Compound & Symmetry & System & Theory & Computed band gap [eV] & expt. \\
\hline
trigonal WMoCrC3 (tungsten molybdenum chromium carbide) & P3m1 & (11-20) surface plane, 5.7 Å thick layer & HSE06 hybrid DFT & 0.00 & - \\
infinite-layer CaCuO2 & - & - & AM05 & 0.00 & band gap = 1.5 eV \\
rhombohedral ZnPS3 & R-3 & - & HSE06+D3 & 3.30 & ZnPS3 (C2/m): band gap = 3.5 eV \\
In3GaAl2As6 & Cm & - & SCAN+rVV10 & 0.67 & - \\